First-principles data

DFT (PBE) predicts that Pt4PdNi3Si8 [Pm] has a DOS near EF (about ±0.4 eV) of 0.255 states/eV per atom.
GLLB-SC gives ZrO2 [P42/nmc] (+3% uniaxial strain along [110]) (remark: doubtful) a hole effective mass mh* harmonically averaged over directions of 1.343 m_e.
DFT (PBE) predicts that TiNbWN3 [Imm2] has a DOS near EF (about ±0.2 eV) of 0.499 states/eV per atom.
DFT (PBE) gives K2CdHgCl6 [P4/mmm] (at 4.5 GPa) a computed electronic band gap of 0.00 eV.
MACE-MPA-0 (machine-learned potential) gives ScInO3 [R3c] (+1% biaxial strain in the (10-10) plane) a V/N of 12.8 Å^3/atom.
DFT (PBE) predicts that cubic K2SeBr6 [Fm-3m] (remark: doubtful) has a hole effective mass mh* harmonically averaged over directions of 1.163 m_e.
DFT (PBEsol) gives In2GaAs3 [P3m1] (on the lattice of In2GaP3) a mean distance to the closest neighbouring atom of 2.453 angstrom and a mean As-site bond distance (CN = 4) of 2.486 angstrom.
PBE+D3(BJ) gives LaAs2 [Cmce] a ΔEf of -1.04 eV atom⁻¹.
DFT (PBE) gives HfZrTi2O8 [C222] (+4.5% biaxial strain in the (001) plane) a V/N of 13.5 Å^3/atom.
DFT-LDA gives Mg2CdZnO4 [P3m1] (P3m1 order with 30% unlike pairs) (remark: doubtful: it includes the strain energy of another functional's geometry) a configurational energy relative to the ordered P3m1 structure containing 40% unlike pairs of 1.431 meV/atom.
DFT-LDA predicts that Ge3Cl8 [P21/c] (remark: doubtful) has a me* of 1.50 m_e.
r2SCAN meta-GGA predicts that La2MnTiO6 [Fm-3m] has a maximum atom-resolved spin moment of 3.926 μ_B.
Stillinger-Weber (force field) predicts that Cd6S5Se [P3m1] has a V/N of 25.3 Å^3/atom.
r2SCAN+rVV10 gives Be3HgO4 [I-42m] a Voigt–Reuss–Hill shear modulus of 80.78 GPa, a Hill Young's modulus EH of 211.3 GPa, a C11 of 279.7 GPa, a C12 of 148.4 GPa and a C13 of 144.1 GPa.
r2SCAN meta-GGA predicts that a sheet of GeSe (+0.5% biaxial strain in its plane) (remark: doubtful) has a conduction band minimum below the vacuum level of 3.33 eV.
rev-vdW-DF2 predicts that Ga4TeSe2S [Cm] (-1.2% biaxial strain in the (001) plane) has a me* of 0.17 m_e.
DFT (PBE) predicts that a sheet of IrNbS4 has an IP of 5.08 eV.
rSCAN predicts that YGa3 [Pm-3m] (on the lattice of YAl3) has a DOS near EF (about ±0.2 eV) of 0.417 states/eV per atom.
MACE-MPA-0 (machine-learned potential) gives ScGaAlN3 [I4mm] (+1.5% uniaxial strain along [110]) a V/N of 10.2 Å^3/atom.
DFT (PBEsol) gives CdCoF4 [Cmmm] (remark: without LO-TO splitting) a highest-frequency Γ mode without LO–TO splitting of 479 cm-1.
HSE06 hybrid DFT gives a sheet of Bi3SbSe6 a computed Eg (direct) of 1.570 eV.
DFT (PBE) gives δ-TiN (+0.5% uniaxial strain along [111]) a V/N of 9.6 Å^3/atom. As measured, unstrained TiN (Fm-3m) has a volume of 9.49 Å³/atom (diffraction).
PET-MAD-S 1.6+D3(BJ) (machine-learned potential) predicts that Hf3Si3N8 [R3] has a bulk modulus B0 of 159 GPa.
DFT (PBEsol) predicts that ordered Ga0.75Al0.25N [Pm] (+2.4% uniaxial strain along [010]) has a maximum distance from N to its first-shell neighbors of 1.964 angstrom and a mean transverse strain ε_trans of -0.595 %.
AM05 gives LaScN2 [P4/mmm] (on the lattice of LaLuN2) (remark: doubtful) a DOS near EF (about ±0.2 eV) of 0.105 states/eV per atom.
PET-OMAD-S (machine-learned potential) gives AlB12C2 [R-3m] a bulk modulus B0 of 193 GPa.
PBE+D3(BJ) gives TaMoSSe3 [P3m1] a DOS near EF (about ±0.2 eV) of 0.444 states/eV per atom, a ħω_p (directional average) of 1.955 eV, a basal-plane Drude plasma energy ħω_p of 2.347 eV, a c-axis unscreened plasma energy of 0.672 eV, a ⟨ρλ⟩ (orientational average) of 31.57 10⁻¹⁶ Ω m² and a product of resistivity and electron mean free path in the ab plane of 21.82 10⁻¹⁶ Ω m².
HSE06@PBE predicts that NbOCl3 [P-421m] (+1.2% uniaxial strain along [100]) has a computed electronic band gap of 4.51 eV.
PET-OMat-S (machine-learned potential) predicts that perovskite KTaO3 (-1.2% biaxial strain in the (001) plane) has a V/N of 12.8 Å^3/atom. As measured, unstrained KTaO3 (Pm-3m) has a volume of 12.69 Å³/atom (298 K, diffraction).
PBE+U gives SrTi2Mn2O9 [Pmmn] a unit-cell parameter a of 3.788 angstrom, a lattice parameter b of 14.35 angstrom and a c-axis length of 6.189 angstrom.
LAK gives LiGaSe2 [P-6m2] a DOS near EF (about ±0.2 eV) of 0.474 states/eV per atom.
LAK predicts that AuAg3 [Pmmn] (+2.4% uniaxial strain along [010]) has a DOS near EF (about ±0.2 eV) of 0.220 states/eV per atom.